First-principles data

Q: What does r2SCAN+rVV10+SOC give for Br6 K2 Th1 [P-31m] (ε_[11-20] = -1%, uniaxial)?
A: The V/N is 39.2 Å³/atom.

Q: What does SCAN+rVV10 give for O4 Ra3 S2 Sr3 [P-1] (remark: doubtful)?
A: The hole effective mass (harmonic mean over directions) is 1.017 m₀.

Task: estimate the PET-MAD-S 1.6 (machine-learned potential) result for CaMg2Au2 [I4/mmm].
Answer: lowest q = 0 optical phonon frequency ν_opt (minus sign if imaginary) 69.92 cm⁻¹

Task: estimate the LDA result for 2H-tungsten(IV) selenide ([11-20], [0001] shear strain component = +1.5%).
Answer: calculated bandgap energy 0.96 eV
Measurements on unstrained WSe2 (2H, P63/mmc) find a band gap of 1.3 eV (time-resolved ARPES).